{"compound": "ordered Zr0.5Ti0.5O2", "space_group": "Pnc2", "method": "DFT-r2SCAN", "remark": "without LO-TO splitting", "highest-frequency Γ mode without LO–TO splitting [1/cm]": 797, "observed": "Zr0.5Ti0.5O2 (alloy, Pbcn): highest zone-centre phonon = 799 cm⁻¹ (Raman spectroscopy)"}
{"compound": "Ca2Mg4Cd5 intermetallic", "space_group": "Ibam", "method": "DFT-PBEsol", "volume [Å3/atom]": 23.5}
{"compound": "Ti3ZnC", "space_group": "Pm-3m", "method": "DFT-PBEsol", "magnetization M [μ_B/atom]": 0.00}
{"compound": "niobium oxide (Nb2O5)", "space_group": "Cm", "system": "no spin", "method": "DFT-r2SCAN", "volume [Å3/atom]": 14.7, "observed": "Nb2O5 (C2/c): volume = 11.91 Å³/atom (diffraction)"}
{"compound": "SrTh2N2F4", "space_group": "I4/mmm", "method": "r²SCAN+rVV10", "volume [Å3/atom]": 15.9}
{"compound": "W2Ru2Al11", "space_group": "P-1", "method": "DFT-PBE", "magnetization M [μ_B/atom]": 0.00}
{"compound": "Th3Be2Si3H", "space_group": "P-62m", "method": "DFT-PBEsol", "room-temperature resistivity [uOhm cm]": 66.2}
{"compound": "protactinium gallium antimonide (Pa2GaSb3)", "space_group": "P-4m2", "method": "DFT-PBEsol", "phonon-limited TCR at room temperature [% per K]": 0.35}
{"compound": "cesium silver indium phosphide (Cs2AgInP2)", "space_group": "Ibam", "method": "r²SCAN+rVV10", "calculated energy gap [eV]": 1.26}
{"compound": "Tl2(IO3)I", "space_group": "P-1", "method": "r²SCAN+rVV10", "density [g/cm3]": 7.18, "energy relative to competing phases [meV per atom]": 31, "cohesive energy [eV per atom]": 2.92}
{"compound": "LuBC", "space_group": "Cmcm", "method": "isotropic Eliashberg theory in PBEsol", "Tc (isotropic Migdal–Eliashberg) [K]": 0.0}
{"compound": "calcium lanthanum germanide (Ca2La3Ge3)", "space_group": "P63/mcm", "method": "DFT-r2SCAN", "largest atomic magnetic moment [μB]": 0.08, "absolute value of the spin polarization at EF [%]": 49}
{"compound": "BaIrB", "space_group": "Cmce", "method": "DFT-r2SCAN", "density [g/cm3]": 8.60, "energy relative to competing phases [meV per atom]": 153, "cohesive energy [eV per atom]": 5.49, "total density of states (TDOS) at EF [per eV per atom]": 0.33}
{"compound": "CsTlTa2Se6", "space_group": "P1", "method": "r²SCAN+rVV10", "calculated energy gap [eV]": 0.00}
{"compound": "GeSbAsSe4", "space_group": "R3m", "method": "DFT-HSE06", "calculated energy gap [eV]": 0.53}
{"compound": "TlSrPS4", "space_group": "Pnma", "method": "DFT-HSE06", "Heyd–Scuseria–Ernzerhof (HSE06) energy gap Eg [eV]": 2.85}
{"compound": "tantalum tungsten arsenide (TaWAs4)", "space_group": "Cm", "method": "DFT-r2SCAN", "hyperbolic bandwidth [eV]": 0.10, "chroma": 0.00, "CIE 1976 lightness (L*)": 74, "a*": 0.00, "b* value": 0.00, "lowest plasma energy ħω_p over all polarisations [eV]": 2.56}
{"compound": "potassium gallium fluoride (KGaF3)", "space_group": "P-31m", "method": "DFT-r2SCAN", "formation enthalpy [eV per atom]": -2.77}
{"compound": "SbOI", "space_group": "P4/nmm", "method": "r²SCAN+D4", "formation enthalpy [eV per atom]": -0.89}
{"compound": "potassium cobalt platinum telluride (K2CoPt3Te6)", "space_group": "P-3m1", "method": "r²SCAN+rVV10, from the optical spectrum", "Drude plasma frequency [eV]": 1.35}
{"compound": "zinc bromide (ZnBr2)", "space_group": "R-3m", "method": "r²SCAN+D4", "magnetization M [μ_B/atom]": 0.00}
{"compound": "In3SbTe2", "space_group": "P-3m1", "method": "r²SCAN+rVV10", "density [g/cm3]": 6.89, "energy relative to competing phases [meV per atom]": 51, "cohesive energy [eV per atom]": 2.91, "total density of states (TDOS) at EF [per eV per atom]": 0.28}
{"compound": "strontium gallium oxide (SrGa2O4)", "space_group": "P21", "system": "start: r²SCAN", "method": "GW (G0W0 from r²SCAN)", "calculated energy gap [eV]": 5.74, "observed": "SrGa2O4 (phase not stated): optical gap = 4.7 eV (optical absorption)"}
{"compound": "HgPdF4", "space_group": "I4/mcm", "system": "temperature: 300", "method": "Boltzmann equation in PET-MAD, on a structure that the potential relaxed and DFT didn't", "off-diagonal share of the lattice thermal conductivity at room temperature in an MLIP-based BTE calculation [%]": 16, "relative contribution of four-phonon processes to the scattering of heat-carrying modes at room temperature, from the Boltzmann transport equation with a machine-learned potential [%]": 14, "phonon MFP at 50% of cumulative κL at room temperature from the Boltzmann transport equation with an MLIP [nm]": 11.2}
{"compound": "zirconium arsenide (ZrAs2)", "space_group": "P4/nmm", "method": "DFT-r2SCAN", "α²F-weighted log-average phonon energy from r2SCAN [meV]": 16.2, "r2SCAN London penetration depth λL in the clean limit [nm]": 46, "ξ0 (clean limit, r2SCAN) [nm]": 503, "relative width of the superconducting gap distribution on the Fermi surface (r2SCAN functional) [%]": 42, "λ⟨ω²⟩ (r2SCAN) [meV²]": 184}
{"compound": "La6YI", "space_group": "P-6m2", "method": "r²SCAN+rVV10", "formation enthalpy [eV per atom]": -0.29}
{"compound": "manganese arsenide (MnAs2)", "space_group": "Pnnm", "method": "DFT-r2SCAN", "largest atomic magnetic moment [μB]": 3.26, "μ0M [T]": 0.00, "absolute value of the spin polarization at EF [%]": 0.0, "energy change from FM to the most stable non-FM ordering [meV per magnetic atom]": -34}
{"compound": "TaTc3C", "space_group": "Pm-3m", "method": "anisotropic Eliashberg theory in PBEsol", "anisotropic Eliashberg Tc [K]": 3.0}
{"compound": "mercury chloride (HgCl2)", "space_group": "R-3m", "method": "r²SCAN+rVV10", "magnetization M [μ_B/atom]": 0.00}
{"compound": "Li4BaSn4Te7", "space_group": "P-3m1", "method": "DFT-r2SCAN", "magnetization M [μ_B/atom]": 0.00}
{"compound": "cesium tungsten oxide (Cs2WO4)", "space_group": "Pnma", "method": "G0W0 with the Bethe-Salpeter equation (from r²SCAN)", "calculated Eg^opt (G0W0+BSE) [eV]": 5.76, "lowest direct excitonic transition energy from G₀W₀ and the Bethe–Salpeter equation [eV]": 5.76, "calculated excitonic binding energy entering the optical bandgap [eV]": 1.84}
{"compound": "cesium rubidium lithium oxide (CsRbLi2O2)", "space_group": "Immm", "method": "DFT-r2SCAN", "formation enthalpy [eV per atom]": -1.44}